Simulation summary

1. strontium diiodide in Pnma, No. 62: GGA-PBE atomic volume 44.9 Å³/atom [experimental value: volume 42.38 Å³/atom (diffraction)]
2. CdFeF5 in Immm, No. 71: r²SCAN+U atomic volume 14.5 Å³/atom